First-principles data

SrHfBi2Sb4 (strontium hafnium bismuth antimonide) (space group P4/mmm), at 4 GPa; PBEsol (remark: doubtful: the k-mesh, or the interpolation on it, may be too coarse); density of states at the Fermi level: 0.744 states/eV per atom
BaSb2O6 (space group P-31m); SevenNet-0 (machine-learned potential); V/N: 16 Å3/atom [experiment: volume = 15.59 Å³/atom (294 K, diffraction)]
In7AlN3Sb5 (space group P3m1); PET-OMat-S (machine-learned potential); formation energy: 0.2 eV/atom
rocksalt NbC (space group Fm-3m), at 4.5 GPa; RPBE; density of states N(E) averaged over approximately EF ± 0.2 eV: 0.370 states/eV per atom; mean magnitude of the group velocity on the Fermi surface: 8.042 10⁵ m/s
hawleyite (CdS); PBE; G_Hill: 17.32 GPa; modulus of elasticity (Hill average): 46.94 GPa; elastic tensor component C11: 66.92 GPa; elastic tensor component C12: 47.42 GPa; elastic tensor component C44: 25.45 GPa [experiment: CdS (P63mc): Young's modulus = 45 GPa; CdS (hexagonal, P63mc): shear modulus = 15 GPa (293 K, polycrystal average from single-crystal data)]
Mn2As (manganese arsenide) (space group P4/nmm), moments aligned ferromagnetically; PBEsol; density of states N(E) averaged over approximately EF ± 0.2 eV: 0.624 states/eV per atom; electron spin polarization in an energy window around EF: -27.23 %; highest spin moment of any atom: 2.821 μ_B [experiment: Mn2As (tetragonal, P4/nmm): ordered moment = 3.7 μB (powder, for Mn, Mn(I) site, neutron diffraction)]
Ba2SbNbO6 (space group Amm2); MACE-MPA-0 (machine-learned potential); V/N: 16 Å3/atom
LiNbO3 (lithium niobium oxide) (space group P4mm); PBE; V/N: 13 Å3/atom [experiment: LiNbO3 (R3c): volume = 10.62 Å³/atom (300 K, diffraction)]
B3 AlP; GW (G0W0 from PBE); computed lowest direct band-gap energy E_dir: 4.123 eV [experiment: smallest direct gap = 3.62 eV (experimental value from Madelung's handbook)]
Sc2O3 (scandium oxide) (space group R-3c); PBE (remark: doubtful); direction-averaged hole mass mh (harmonic mean): 1.408 mₑ
ZnInAlO4 (zinc indium aluminum oxide) (space group Imma); PBEsol; computed energy band gap: 2.1 eV
ideal β-cristobalite SiO2; PBEsol; unit-cell edge length a: 7.474 angstrom; density: 1.912 g/cm^3; average distance from each atom to its closest neighbor: 1.618 angstrom [experiment: a = 7.16 Å (α-cristobalite (cubic), high-temperature cubic form), density = 2.2 g/cm³ (β-cristobalite)]
GeSi2O6 (space group C2), ε_[001] = -1.5%, uniaxial; PBE; strain energy per atom: 0.983 meV per atom; uniaxial stress (tension positive): -1.292 GPa
Co4B3 (cobalt boride) (space group C2/c), (100) in-plane biaxial strain of +3%, no out-of-plane cell relaxation; PBE; net magnetic moment μ: 0.2 Bohr magnetons per atom
MgCdZn2S4 (magnesium cadmium zinc sulfide) (space group Pm), +1.5% (001) biaxial strain; HSE06@PBE; computed energy band gap: 2.9 eV
BaSrZr2O6 (barium strontium zirconium oxide) (space group P4/mmm); PBEsol; V/N: 14 Å3/atom
PtSi (platinum silicide) (space group P2_13); SevenNet-0 (machine-learned potential); lowest zone-centre optic mode frequency (negative when imaginary): 15.36 cm⁻¹
ScIn2AlO6 (space group R3); RPBE (remark: doubtful: it includes the strain energy of another functional's geometry); formation energy: -2.2 eV/atom
Pb2ZnTe3 (lead zinc telluride) (space group I4/mmm), at 2 GPa; PBE; V/N: 31 Å3/atom
HfSiCSn (space group Pmm2); rev-vdW-DF2 (remark: doubtful: it includes the strain energy of another functional's geometry); formation energy: 0.4 eV/atom
Al4P2AsSb (space group P-42m); LDA; incompressibility: 75 GPa
Ta2Nb2AsP3 (space group Cm), +1.2% (010) biaxial strain; optB88-vdW; strain energy per atom: 4.515 meV per atom; average in-plane stress (tensile positive): 3.586 GPa
GaAlP2 (gallium aluminum phosphide) (space group P-4m2); PBEsol; lowest zone-centre optic mode frequency (negative when imaginary): 89.87 cm⁻¹; ⟨ε∞⟩: 9.437; static refractive index n(0) averaged over directions: 3.072
AuC6 (space group P6/mmm), at 6 GPa; PBEsol; density of states N(E) averaged over approximately EF ± 0.2 eV: 0.130 states/eV per atom